Task: estimate the r²SCAN+rVV10 result for Ni3Sn4 (C2/m).
Answer: shear elastic modulus 58 GPa and Young's modulus 150 GPa
Experiment gives it a shear modulus of 50 GPa (293 K, from Young's modulus and Poisson's ratio measured in compression) and a Young's modulus of 133 GPa.

Task: estimate the DFT-LDA result for ZrTaN2 (100) (P4/mmm).
Answer: work function 2.84 eV